| Crystal | Symmetry | System | lab value | Functional | Remark | Result |
|---|---|---|---|---|---|---|
| InGa2AlP4 | P3m1 | on the lattice of InGa2AlAs4 | - | PBEsol | without LO-TO splitting | highest phonon wavenumber at q = 0 (without LO–TO splitting) 385 cm-1 |
| K2AuI | Fm-3m | - | - | PBEsol | - | directionally averaged hole effective mass (harmonic mean) 0.541 mₑ; Voigt–Reuss–Hill shear modulus 8.81 GPa; VRH-averaged elastic modulus E 22.33 GPa; elastic constant C11 31.73 GPa; elastic constant C12 8.13 GPa |
| TiAg3 | No. 194 | -2% (0001) biaxial strain | - | r²SCAN | doubtful; without LO-TO splitting | highest phonon wavenumber at q = 0 (without LO–TO splitting) 211 cm-1 |
| PbBi2SnO6 | No. 146 | - | - | HSE06 | - | calculated density 8.633 g/cc; mean distance to the closest neighbouring atom 2.154 Å; a 6.029 Å; unit cell dimension c 15.40 Å; average nearest-neighbor distance at the 6-coordinate Sn site 2.102 Å |
| NaLi2AgI4 | I-42m | - | - | MACE-MPA-0 (machine-learned potential) | without LO-TO splitting | highest phonon wavenumber at q = 0 (without LO–TO splitting) 239 cm-1 |
| CdZr3N4 | No. 139 | - | - | PBEsol | - | elastic constant C33 427.2 GPa; elastic constant C44 119.8 GPa; Poisson's ratio (Voigt–Reuss–Hill average) 0.256; longitudinal wave speed cL in a polycrystal 7.453 km/s; transverse sound velocity vt of the polycrystalline aggregate 4.266 km/s; Debye temperature from elastic wave velocities 614.6 K |
| Ta4InC2P | P-6m2 | - | - | HSEsol | - | theoretical band gap 0.00 eV |
| GaAl3N4 | No. 156 | - | Al0.75Ga0.25N (alloy, wurtzite, P63mc): band gap = 5.25 eV (film, 300 K, deep-UV photoluminescence) | PBEsol | - | theoretical band gap 3.30 eV |
| Pd2AuAgSn | No. 156 | - | - | MACE-MPA-0 (machine-learned potential) | - | atomic volume 19.6 Å3/atom |
| SrSnPbTe3 | No. 44 | using the CaSnPbTe3 cell parameters | - | HSE06 | - | theoretical band gap 1.25 eV |
| W3VGeSi7 | No. 99 | - | - | r²SCAN | - | intrinsic resistivity at 300 K 24.4 μΩ-cm |
| anatase TiO2 | No. 141 | [110] axis strained uniaxially by +0.5% | TiO2 (I41/amd): exciton binding = 0.18 eV (for the direct exciton, relative to the direct gap, at 20 K, by photoemission and ellipsometry, on an n-doped single crystal); unstrained TiO2 (anatase, I41/amd): refractive index = 2.534 (single crystal, at 589 nm, mean of principal indices) | HSE06+BSE | - | lowest direct exciton binding energy 0.358 eV; lowest dipole-allowed exciton energy 3.598 eV; refractive index n at 589 nm with electron-hole interaction 2.579 |
| orthorhombic FeS2 | - | pressure: 4 GPa | FeS2 (Pnnm) at ambient pressure: volume = 13.61 Å³/atom (diffraction) | PET-OMAD-S (machine-learned potential) | - | atomic volume 12.7 Å3/atom |
| HfTeS4 | No. 12 | - | - | HSE06+D3 | - | average nearest-neighbor distance at the 6-coordinate Hf site 2.546 Å |
| PbCd3S4 | Cm | +1% biaxial strain in the (100) plane | - | MACE-MPA-0 (machine-learned potential) | - | atomic volume 27.8 Å3/atom |
| CaPdAl6 | No. 123 | -2.4% (001) biaxial strain | - | MACE-MPA-0 (machine-learned potential) | without LO-TO splitting | highest phonon wavenumber at q = 0 (without LO–TO splitting) 362 cm-1 |
| LaYMn2Fe2P4 | No. 21 | - | - | MACE-MPA-0 (machine-learned potential) | - | ΔHf -0.98 eV atom⁻¹ |
| H4GeNCl3 | No. 146 | pressure: 2 GPa | - | r2SCAN+D3(BJ) | without LO-TO splitting | highest phonon wavenumber at q = 0 (without LO–TO splitting) 3407 cm-1 |
| AgPtCu4 | F-43m | - | - | EAM (force field) | - | Voigt–Reuss–Hill shear modulus 60.43 GPa; VRH-averaged elastic modulus E 159.7 GPa; elastic constant C11 212.9 GPa; elastic constant C12 117.5 GPa; elastic constant C44 70.80 GPa; Poisson's ratio (Voigt–Reuss–Hill average) 0.322 |
| AuAlSSe | No. 24 | using the AgAlSSe cell parameters | - | HSE06 | - | theoretical Eg^dir 1.540 eV |
| LuCoZn | No. 74 | - | - | PET-OMat-S (machine-learned potential) | - | atomic volume 16.1 Å3/atom |
| L12 CrPt3 | No. 221 | - | volume = 14.52 Å³/atom (diffraction) | PBEsol | - | atomic volume 14.4 Å3/atom |
| MgZn3S3Se | No. 38 | -1% (001) biaxial strain | - | PBEsol0 | - | theoretical Eg^dir 3.685 eV |
| BaCdCu2O4 | No. 65 | - | - | PBEsol | - | atomic volume 15.6 Å3/atom |
| TiGeSi2O8 | Immm | +0.8% biaxial strain in the (001) plane | - | rigid-ion Morse (force field) | - | atomic volume 9.2 Å3/atom |
| IrPtCu | No. 129 | - | - | r2SCAN-L | - | atomic volume 14.0 Å3/atom |
| BaCaN4 | No. 5 | - | - | PET-OMat-S (machine-learned potential) | - | Voigt–Reuss–Hill shear modulus 19.24 GPa; VRH-averaged elastic modulus E 51.22 GPa; Poisson's ratio (Voigt–Reuss–Hill average) 0.331; longitudinal wave speed cL in a polycrystal 4.364 km/s; transverse sound velocity vt of the polycrystalline aggregate 2.193 km/s; Debye temperature from elastic wave velocities 289.7 K |
| ZrTiN2O | Fmm2 | - | - | PBEsol | doubtful: it relaxed to a cell whose proportions differ from the given one's by over 8% | atomic volume 15.7 Å3/atom |
| Sr2YBiO6 | No. 12 | - | - | r2SCAN+D3(BJ) | - | relative permittivity εr (electronic contribution, averaged over directions) 4.134; mean long-wavelength refractive index 2.033 |
| Nb2MoNi | No. 123 | - | - | r²SCAN | - | calculated density 9.098 g/cc; mean distance to the closest neighbouring atom 2.717 Å; a 3.220 Å; unit cell dimension c 5.993 Å; average nearest-neighbor distance at the 14-coordinate Ni site 2.896 Å |
| Al2In2PAsSb2 | No. 42 | [100] axis strained uniaxially by +1% | - | HSEsol | - | atomic volume 27.4 Å3/atom |
| InAl4P4Sb | No. 160 | [11-20] axis strained uniaxially by -3% | - | r²SCAN | - | lowest Γ-point phonon frequency excluding acoustic modes (imaginary reported as negative) 41.43 cm-1 |